DFT results

PBE run on Hf3ZrO8 (space group P-4m2), -1% biaxial strain in the (100) plane finished: calculated band gap = 4.31 eV
PBE+D3 run on SnSi7C8 (space group #156), -3% uniaxial strain along [0001] finished: calculated band gap = 1.12 eV
LDA run on tetragonal Mo2B (space group I4/mcm), -2% biaxial strain in the (001) plane finished: calculated band gap = 0.00 eV; vs measured: unstrained Mo2B (I4/mcm): band gap 0 eV (a metal, no gap)
HSE06 run on ScIn2N3 (space group Cmc21), +1% uniaxial strain along [001], other dimensions held finished: calculated band gap = 2.50 eV
LDA run on Bi4LaMg4Na (space group #10) finished: calculated band gap = 0.50 eV
PBE run on ZrHfSi4 (space group #22) finished: calculated band gap = 0.00 eV
PBEsol run on Ga2BaAs2 (space group #14) (remark: doubtful: the k-points may have missed a band edge, or a crossing of bands) finished: calculated band gap = 1.21 eV
LDA run on K3Bi (tripotassium bismuthide) (space group #225), at 2 GPa finished: calculated band gap = 0.69 eV
HSE06@PBE run on MoWSTe3 (space group #26), +3% biaxial strain in the (001) plane (remark: doubtful: the step to a band edge, which was taken from another method's bands, may not hold here) finished: calculated band gap = 0.78 eV
PBEsol run on InAlSb2 (space group Cm), -1.5% biaxial strain in the (010) plane finished: calculated band gap = 0.45 eV
LDA (VWN) run on LaZrBr2 (space group R3m), +1% biaxial strain in the (0001) plane finished: calculated band gap = 0.00 eV
PBE0@PBE run on Ga4Te3S (space group #156), -3% biaxial strain in the (0001) plane finished: calculated band gap = 1.78 eV
PBE0 run on NaI (sodium iodide) (space group #225), +1% biaxial strain in the (111) plane, other dimensions held finished: calculated band gap = 5.36 eV; vs measured: unstrained NaI (Fm-3m): band gap 5.9 eV (at an uncertain temperature)
PBEsol run on RbOH (rubidium hydroxide) (space group #11), -0.8% biaxial strain in the (001) plane finished: calculated band gap = 2.85 eV
HSE03 run on SnSSe (space group #156) finished: calculated band gap = 0.00 eV; vs measured: SnSSe (alloy, P-3m1): band gap 1.59 eV (nanostructure, diffuse reflectance)
PBE run on Ti2PbBaO6 (space group #25) finished: calculated band gap = 2.16 eV
PBE run on NiPtMn2 (space group #65) finished: calculated band gap = 0.00 eV
HSE06 run on GeSSe, 2D form, +2.4% uniaxial strain in its plane, at right angles to a shortest lattice vector (remark: doubtful: the result may owe much to the strain of another method's geometry) finished: calculated band gap = 0.45 eV
RPBE run on Mo3Ta3C4 (space group #156), +1.6% biaxial strain in the (0001) plane finished: calculated band gap = 0.00 eV
PBEsol run on Cs2AuMnCl6 (space group P-3m1), at 8 GPa finished: calculated band gap = 0.00 eV
PBEsol run on LN-type zinc tin trioxide finished: calculated band gap = 1.20 eV; vs measured: band gap 3.4 eV
HSE03 run on B2NP (space group #160), +2% biaxial strain in the (0001) plane, other dimensions held finished: calculated band gap = 1.04 eV
PBE0@PBE run on Al4GaInAs6 (space group #156), on the lattice of InGaAl4P6 finished: calculated band gap = 1.98 eV
r2SCAN run on MoSnO4F2 (space group #47) finished: calculated band gap = 0.00 eV
PBE run on SnRuSr2O6 (space group #87), +3% uniaxial strain along [110] finished: calculated band gap = 0.00 eV
LDA run on SnSi5Ge6 (space group #25), +1.5% uniaxial strain along [010] (remark: doubtful: the gap is so narrow that the bands may be crossed or inverted) finished: calculated band gap = 0.10 eV
rev-vdW-DF2 run on TaV2C2Si (space group P3m1) finished: calculated band gap = 0.00 eV
RPBE run on Hg2AsBr (space group #160), on the lattice of Hg2AsCl finished: calculated band gap = 0.00 eV
HSE06 run on TiZrHfTe6 (space group #146) finished: calculated band gap = 0.00 eV
PBEsol0 run on HfTi2O6 (space group C222), at 1 GPa finished: calculated band gap = 6.10 eV
PBEsol run on HgGeSe2 (space group #31), +1.2% biaxial strain in the (001) plane (remark: doubtful: the k-points may have missed a band edge, or a crossing of bands) finished: calculated band gap = 0.46 eV
PBEsol run on Mo2Te3S, 2D form, +4.8% biaxial strain in its plane finished: calculated band gap = 0.60 eV